According to r2SCAN+D3(BJ), monoclinic Mo3NbSe6Te2 (Cm) has a formation energy of -0.67 eV per atom.
At the DFT-LDA level, tetragonal RuLi4O4 (I4/m) shows a formation energy of -1.85 eV per atom.
At the r²SCAN level, tetragonal Sn3InY12 (P4/mmm) shows a formation energy of -0.42 eV per atom.
At the PET-OMat-S (machine-learned potential) level, trigonal Al5Rh (P-3m1) shows a formation energy of -0.26 eV per atom.
At the WC level, cubic Mn2Zr (Fd-3m) (remark: doubtful: it includes the strain energy of another functional's geometry) shows a formation energy of -0.19 eV per atom. Measurements on Mn2Zr (P63/mmc) find a formation enthalpy of -74.1 kJ/mol (powder, high-temperature direct synthesis calorimetry).
According to GGA-PBEsol, Sn3STe2 (Cm) has a formation energy of -0.34 eV per atom.
At the OFR2 level, rhombohedral ZrHf3C2 (R-3m) (remark: doubtful: it includes the strain energy of another functional's geometry) shows a formation energy of -0.77 eV per atom.
According to r²SCAN, tetragonal SnAl4SiTe2 (I-4) has a formation energy of -0.17 eV per atom.
At the HSE level, UNi2In (Fm-3m) (remark: doubtful: it includes the strain energy of another functional's geometry) shows a formation energy of -0.05 eV per atom.
At the SCAN+rVV10 level, monoclinic Al4In2AsPSb4 (Cm) (remark: doubtful: it includes the strain energy of another functional's geometry) shows a formation energy of -0.20 eV per atom.
At the HSE level, ScPtAuAl (F-43m) shows a formation energy of -0.99 eV per atom.
According to OFR2, rhombohedral Fe9Hf2Sc (R-3m) (remark: doubtful: it includes the strain energy of another functional's geometry) has a formation energy of -0.19 eV per atom.
According to GGA-PBEsol, rhombohedral Al2Co2Ti (R3m) has a formation energy of -0.18 eV per atom.
According to DFT-LDA, monoclinic GaAl3NPAs2 (Cm) (remark: doubtful: it includes the strain energy of another functional's geometry) has a formation energy of -0.57 eV per atom.
According to SevenNet-0 (machine-learned potential), rhombohedral Ga3InN2As2 (R3m) has a formation energy of 0.04 eV per atom.
At the HSE level, monoclinic TiSnSSe3 (Pm) (remark: doubtful: it includes the strain energy of another functional's geometry) shows a formation energy of -0.79 eV per atom.
At the OFR2 level, trigonal Al3ScBa2O8 (P3) shows a formation energy of -3.12 eV per atom.
At the AM05 level, tetragonal ZrAuP2 (P4/nmm) shows a formation energy of -0.64 eV per atom.
At the rSCAN level, tetragonal Zr2GeBiTe2 (P-4m2) (remark: doubtful: it includes the strain energy of another functional's geometry) shows a formation energy of -0.70 eV per atom.
According to GGA-PBEsol, Cu2GeSe3 (Cm) has a formation energy of -0.17 eV per atom. Experimentally, Cu2GeSe3 (Cc) has a formation enthalpy of -170 kJ/mol (at 298 K, by electromotive force measurements).
According to r2SCAN+rVV10, PdCoSn6 (R-3) (remark: doubtful: it includes the strain energy of another functional's geometry) has a formation energy of 0.03 eV per atom.
According to HSE, tetragonal Pt6CoCr (P4mm) (remark: doubtful: it includes the strain energy of another functional's geometry) has a formation energy of -0.36 eV per atom.
According to r²SCAN, monoclinic strontium orthovanadate (C2/m) has a formation energy of -3.16 eV per atom.
According to r²SCAN, Mn2CoMg (F-43m) (remark: not the ground state) has a formation energy of 0.17 eV per atom.